DFT results

zircon lutetium orthovanadate / AM05 (remark: without LO-TO splitting) / highest zone-center phonon frequency: 902 cm⁻¹ [experiment: highest zone-centre phonon 901 cm⁻¹ (Raman)]
BaCuB2O5 (C2, No. 5) / PBE0 / volume: 13.3 Å³ per atom [experiment: volume 13.04 Å³/atom (diffraction)]
scheelite-type calcium molybdate (I41/a, No. 88), geometry optimized with r2SCAN / QSGW / calculated band gap: 6.82 eV [experiment: band gap 3.79 eV (tetragonal scheelite, powder, UV-vis diffuse reflectance)]
Sr2YNbO6 (P21/c) / DFT-PBEsol (remark: of the electrons alone, at long wavelengths) / refractive index: 2.16 / birefringence: 0.0126